Computed values

Crystal  Space group  Method  Calculated band gap [eV]  measured
CaRu₂B₂  Fddd, #70  r2SCAN  0.00  -
CaSnN₂  I4̄2d, #122  HSE06  2.31  CaSnN2 (R-3m): band gap 2.3 eV (UV-vis diffuse reflectance)